{"formula": "BaSr3Zn2", "sg": "P4mm", "case": "under uniaxial strain of +1% in the [001] direction", "xc": "HSE06", "volume [Å³ per atom]": 41}
{"formula": "CoCN2", "sg": "R-3m", "xc": "PBEsol", "volume [Å³ per atom]": 9, "observed": "CoCN2 (P63/mmc): volume = 10.49 Å³/atom (293 K, diffraction)"}
{"formula": "ZrRhPtAu", "sg": "Pmmm", "xc": "MS-B86bl", "volume [Å³ per atom]": 16}
{"formula": "Pt5Au", "sg": "P4/mmm", "xc": "EAM (force field)", "volume [Å³ per atom]": 15}
{"formula": "NaAlSn2O6", "sg": "R3", "xc": "MACE-MPA-0 (machine-learned potential)", "volume [Å³ per atom]": 12}
{"formula": "ZrCuIn", "sg": "P63mc", "xc": "HSE06", "volume [Å³ per atom]": 19}
{"formula": "Si5Sn", "sg": "I-4m2", "xc": "GFN1-xTB (tight binding)", "volume [Å³ per atom]": 23}
{"formula": "Y4AsP2Se", "sg": "P2/m", "case": "+1.5% equibiaxial strain in (001)", "xc": "PET-OMat-S (machine-learned potential)", "volume [Å³ per atom]": 24}
{"formula": "Cd2Hg2ZnTe5", "sg": "Imm2", "xc": "PET-OMat-S (machine-learned potential)", "volume [Å³ per atom]": 35}
{"formula": "cubic BAs", "sg": "F-43m", "case": "-3% uniaxial strain along [001]", "xc": "HISS", "volume [Å³ per atom]": 13, "observed": "unstrained BAs (F-43m): volume = 13.63 Å³/atom (diffraction)"}
{"formula": "ZnS", "sg": "P63mc", "case": "+2% equibiaxial strain in (0001)", "xc": "r2SCAN+D3(BJ)", "volume [Å³ per atom]": 20, "observed": "unstrained ZnS (16-layer polytype, P63mc): volume = 19.78 Å³/atom (diffraction)"}
{"formula": "epsilon-FeSi", "sg": "P213", "xc": "PBEsol", "volume [Å³ per atom]": 11}
{"formula": "KMg4As3", "sg": "P4/mmm", "xc": "AM05", "volume [Å³ per atom]": 26}
{"formula": "ZrSiO4", "sg": "P63mc", "xc": "MACE-MPA-0 (machine-learned potential)", "volume [Å³ per atom]": 24, "observed": "ZrSiO4 (I41/amd): volume = 10.91 Å³/atom (diffraction)"}
{"formula": "AuGaTe2", "sg": "I-42d", "case": "under uniaxial strain of +1.2% in the [110] direction", "xc": "LDA", "volume [Å³ per atom]": 29}
{"formula": "Au2AgSn", "sg": "P4/mmm", "xc": "OFR2", "volume [Å³ per atom]": 19}
{"formula": "BaCuZnSn", "sg": "R3m", "xc": "SevenNet-0 (machine-learned potential)", "volume [Å³ per atom]": 26}
{"formula": "YIrAl", "sg": "P-62m", "xc": "vdW-DF-C09", "volume [Å³ per atom]": 19}
{"formula": "YMn2Ga2C", "sg": "P4/mmm", "xc": "HISS", "volume [Å³ per atom]": 16}
{"formula": "In2Al2P3Sb", "sg": "Cm", "xc": "PBEsol", "volume [Å³ per atom]": 25}
{"formula": "In3Al2P2As3", "sg": "R3m", "case": "-0.5% biaxial strain in the (0001) plane", "xc": "PBEsol", "volume [Å³ per atom]": 25}
{"formula": "TiPdSi", "sg": "P-6m2", "xc": "r2SCAN", "volume [Å³ per atom]": 15}
{"formula": "HfSe2", "sg": "R-3m", "case": "+3% equibiaxial strain in (0001)", "xc": "HSE06+D3", "volume [Å³ per atom]": 27}
{"formula": "Zr2CuAs4", "sg": "P-4m2", "xc": "LDA", "volume [Å³ per atom]": 18}